Calculations on chalcopyrite ZnSnAs₂ (+1% biaxial strain in the (001) plane, other dimensions held) with GW (G0W0@HSE06) yield a calculated Eg (direct) of 0.629 eV. In experiments on unstrained ZnSnAs2 (I-42d), the band gap is 0.7 eV.
With DFT (PBEsol), we obtain for Mo3Ru4Al [Cmmm] an average volume per atom of 14.0 Å³ per atom.
Calculations on Nb₄AlSiN₂ [P6̄m2] with DFT (PBEsol) yield a density of states N(E) averaged over approximately EF ± 0.2 eV of 0.377 states/eV per atom, a G_Hill of 95.31 GPa, a Young's modulus (Voigt–Reuss–Hill average) of 249.0 GPa, a second-order elastic constant C11 of 290.7 GPa, a second-order elastic constant C12 of 148.0 GPa and a second-order elastic constant C13 of 181.4 GPa.
Calculations on Na₂ZrF₆ [P6̄2m] with BLYP yield a formation energy of -3.45 eV per atom.
Calculations on Ca6MgCd3Ga2 [I4mm] with DFT (PBEsol) yield a second-order elastic constant C33 of 51.17 GPa, a second-order elastic constant C44 of 36.48 GPa, a ν_VRH of 0.221, a vL (polycrystal) of 4.171 km s⁻¹, a polycrystalline transverse sound velocity of 2.497 km s⁻¹ and a Debye temperature derived from elastic moduli of 277.2 K.
With DFT (PBEsol), we obtain for Zr₂Cd [P6₃/mmc] (remark: doubtful) a lowest zone-center optical phonon frequency (negative if imaginary) of 40.33 cm⁻¹.
Calculations on marcasite FeTe2 [Pnnm] (at 4.5 GPa) with DFT (PBEsol) yield an average volume per atom of 19.6 Å³ per atom. In experiments on FeTe2 (Pnnm) at ambient pressure, the volume is 21.44 Å³/atom (diffraction).
Calculations on GdCuO₂ [P6₃/mmc] with r2SCAN meta-GGA yield a total magnetic moment per atom of 1.75 μB/atom.
Calculations on Ga₄AlP₄As [Imm2] (-0.8% biaxial strain in the (010) plane) with HSE06 hybrid DFT yield a calculated bandgap energy of 2.06 eV.
Calculations on Al₄PAs₃ [Amm2] (at 6 GPa) with PET-OMAD-S (machine-learned potential) yield a directionally averaged lattice thermal conductivity κL at room temperature of 32.52 W/m-K and an isotopically pure lattice thermal conductivity κ_pure at room temperature, averaged over x, y and z of 32.52 W/m-K.
With HSE06 hybrid DFT, we obtain for InGaAl3Sb5 [Imm2] a calculated bandgap energy of 1.29 eV.
With HSE06 hybrid DFT, we obtain for AgLa₂Y [P4/mmm] a second-order elastic constant C33 of 51.60 GPa, a second-order elastic constant C44 of 24.47 GPa, a ν_VRH of 0.316, a vL (polycrystal) of 2.935 km s⁻¹, a polycrystalline transverse sound velocity of 1.522 km s⁻¹ and a Debye temperature derived from elastic moduli of 160.2 K.
With TM, we obtain for Cu₃AsSe₄ [P4̄3m] a formation energy of -0.03 eV per atom. In experiments on Cu3AsSe4 (I-42m), the formation enthalpy is -150 kJ/mol (at 298 K, by electromotive force measurements).
Calculations on CsLi₂Bi [Pmmn] with SevenNet-0 (machine-learned potential) yield a G_Hill of 5.45 GPa, a Young's modulus (Voigt–Reuss–Hill average) of 14.22 GPa, a highest zone-center phonon frequency of the computed cell of 354.1 cm⁻¹, a ν_VRH of 0.304, a vL (polycrystal) of 2.096 km s⁻¹ and a polycrystalline transverse sound velocity of 1.112 km s⁻¹.
Calculations on Sc₂Se₃ [R3̄] with PET-OMat-S (machine-learned potential) yield a second-order elastic constant C44 of 29.91 GPa, a ν_VRH of 0.240, a vL (polycrystal) of 4.491 km s⁻¹, a polycrystalline transverse sound velocity of 2.626 km s⁻¹ and a Debye temperature derived from elastic moduli of 296.4 K.
Calculations on Ca₆S₅Se [C2/m] (-3% uniaxial strain along [100]) with LDA (VWN) yield a calculated bandgap energy of 1.92 eV.
Calculations on GaAsO4 [Cmmm] with HSE06 hybrid DFT yield an average volume per atom of 9.5 Å³ per atom. Measurements on GaAsO4 (P3121) find a volume of 13.61 Å³/atom (173 K, diffraction).
With SevenNet-0 (machine-learned potential), we obtain for Si3GeN4O2 [P1] an E_mix (ref. Si₂N₂O and Ge₂N₂O, both Cmc21) of 1.725 meV per atom.
Calculations on Cr₄Te₅Se₃ [R3] with HSE06 hybrid DFT yield a total magnetic moment per atom of 0.89 μB/atom.
With HSE06 hybrid DFT, we obtain for BaSrNb₂O₆ [Fm3̄m] (at 5 GPa) a calculated bandgap energy of 0.00 eV.
With mBEEF, we obtain for L10 IrMn [P4/mmm] a total magnetic moment per atom of 0.00 μB/atom.
Calculations on Sr₂AuO₂Br [R3̄m] with r2SCAN+D4 yield a CBM effective mass of 0.62 mₑ.
With PET-OMAD-S (machine-learned potential), we obtain for MgHg₂Zn₂Se₅ [I4̄m2] a G_Hill of 17.42 GPa, a Young's modulus (Voigt–Reuss–Hill average) of 47.16 GPa, a second-order elastic constant C11 of 83.38 GPa, a second-order elastic constant C12 of 30.32 GPa, a second-order elastic constant C13 of 47.09 GPa and a second-order elastic constant C33 of 68.09 GPa.
With DFT (PBEsol), we obtain for CsRbK₂Se₂ [P4mm] a Debye temperature derived from elastic moduli of 139.2 K.